crystal	space group	system	functional	atomic volume [Å³/atom]	experiment
BN	F-43m	(001) plane strained biaxially by +3%	DFT-PBEsol	6.1	unstrained BN (F-43m): volume = 5.91 Å³/atom (diffraction)
MoRuTi2	P4/mmm	-	DFT (LDA)	14.3	-
Mo	Im-3m	at 5 GPa	AM05	15.0	Mo (Im-3m) at ambient pressure: volume = 15.58 Å³/atom (diffraction)
fcc Al	-	-	DFT-PBEsol	16.1	volume = 16.41 Å³/atom (diffraction)
Zn3V	Pm-3m	under 8 GPa	DFT (LDA)	12.2	Zn3V (Pm-3m) at ambient pressure: volume = 14.24 Å³/atom (diffraction)
CSi3	P-4m2	-	PET-OMAD-S (machine-learned potential)	14.6	-
ZnO	F-43m	(111) plane strained biaxially by +3%	Tersoff (force field)	12.2	unstrained ZnO (P63mc): volume = 11.90 Å³/atom (298 K, diffraction)
Hg2MgTe3	I-4m2	-	PBE+D3	35.1	-
SnBa	Cmcm	-	PET-OMat-S (machine-learned potential)	40.8	volume = 38.53 Å³/atom (diffraction)
LaKS2	R-3m	(0001) plane strained biaxially by +3%	PBEsol+D3(BJ)	27.7	unstrained LaKS2 (R-3m): volume = 28.79 Å³/atom (300 K, diffraction)
MoRu3	Pm-3m	-	DFT (r2SCAN)	14.0	-
ordered Sn0.25Si0.75	P-4m2	-	DFT-PBE	23.9	-
zinc-blende GaAs	F-43m	at 3 GPa	GFN1-xTB (tight binding)	22.9	GaAs (F-43m) at ambient pressure: volume = 22.59 Å³/atom (diffraction)
NaInO2	R-3m	-	DFT-PBEsol	12.4	-
graphite (C)	P63/mmc	-1% biaxial strain in the (0001) plane	r2SCAN+rVV10	8.5	unstrained C (P63/mmc): volume = 8.82 Å³/atom (diffraction)
SiC	P-6m2	-	DFT-PBEsol	8.9	SiC (51-layer polytype, R3m): volume = 10.34 Å³/atom (diffraction)